First-principles data

| Formula | Space group | Case | Functional | Computed min. direct gap [eV] | observed |
|---|---|---|---|---|---|
| GaAl2As3 | P3m1, #156 | - | GW (G₀W₀@PBE) | 1.959 | - |
| AgNCO | R3m, #160 | - | GW (G₀W₀@PBE) | 3.667 | - |
| beta-silicon carbide | - | uniaxial [001] strain of -2% | DFT-HSE06 | 5.750 | unstrained SiC (cubic, F-43m): smallest direct gap = 6.0 eV (300 K) |
| cubic boron arsenide | - | +1% equibiaxial strain in (001) | HSE06+D3(BJ) | 3.943 | unstrained BAs (zinc blende, F-43m): smallest direct gap = 4.12 eV (300 K, spectroscopic ellipsometry) |
| InAlSb2 | P-4m2 | on the lattice of GaAlSb2 | DFT-HSE06 | 1.707 | - |
| cubic BaF2 | Fm-3m | - | DFT-PBE | 6.603 | smallest direct gap = 11.0 eV (far-UV reflectance) |
| ordered Sc0.5Ga0.5N | R-3m, #166 | +0.5% equibiaxial strain in (0001) | RPBE | 2.411 | - |
| ordered Sc0.5Al0.5N | P3m1, #156 | at the lattice parameters of ScGaN2 | DFT-r2SCAN | 3.474 | - |
| GaBP2 | P-4m2, #115 | under 3 GPa pressure | PBEsol0 | 2.035 | - |
| ordered AlP0.5As0.5 | P-4m2, #115 | - | B3LYP | 2.831 | - |
| c-boron nitride | - | - | DFT-r2SCAN | 9.533 | BN (hexagonal layered, P63/mmc): smallest direct gap = 6.36 eV (film, 300 K, photocurrent excitation spectroscopy) |
| TlSe-type thallium indium ditelluride | - | at the lattice parameters of TlInSe2 | DFT-HSE06 | 0.544 | - |
| wurtzite AlN | P63mc | at 6 GPa | PBE0@PBE | 6.446 | AlN (wurtzite, P63mc) at ambient pressure: band gap = 6.0 eV (300 K) |
| 2H-tin(IV) sulfide | P-3m1, #164 | uniaxial [1-100] strain of -0.75% | HSE06@PBE | 2.650 | unstrained SnS2 (P-3m1): smallest direct gap = 2.88 eV (optical measurement) |
| rock-salt magnesia | - | -1% equibiaxial strain in (110) | DFT-PBEsol | 4.741 | unstrained MgO (rocksalt, Fm-3m): band gap = 7.5 eV (approximate value) |
| antifluorite sodium selenide | Fm-3m, #225 | - | AM05 | 2.096 | - |
| zinc-blende AlP | F-43m | at 3 GPa | DFT-PBEsol | 3.404 | AlP (zincblende, F-43m) at ambient pressure: smallest direct gap = 3.62 eV (298 K) |
| Cd2PbS3 | I-4m2 | on the lattice of Cd2HgS3 | HSE06@PBE | 1.851 | - |
| ceria (cerium dioxide) | - | - | WC+SOC | 1.940 | smallest direct gap = 3.27 eV (cubic fluorite, powder, UV-vis absorption) |
| LiCoSe2 | R-3m, #166 | - | SCAN | 1.374 | - |
| CsAu3Se2 | P-3m1 | - | DFT-PBEsol | 1.858 | - |
| ordered Mg0.75Zn0.25O | P4/mmm, #123 | -2.4% equibiaxial strain in (001) | DFT-PBEsol | 3.692 | - |
| PbCl2 (lead(II) chloride) | Fm-3m, #225 | at the lattice parameters of BaCl2 | HSE06@PBE | 4.731 | unstrained PbCl2 (orthorhombic, Pnma): band gap = 4.88 eV (298 K) |
| gamma-cuprous bromide | F-43m, #216 | under 1 GPa pressure | B3LYP | 1.908 | CuBr (zinc blende, F-43m) at ambient pressure: band gap = 2.91 eV (300 K) |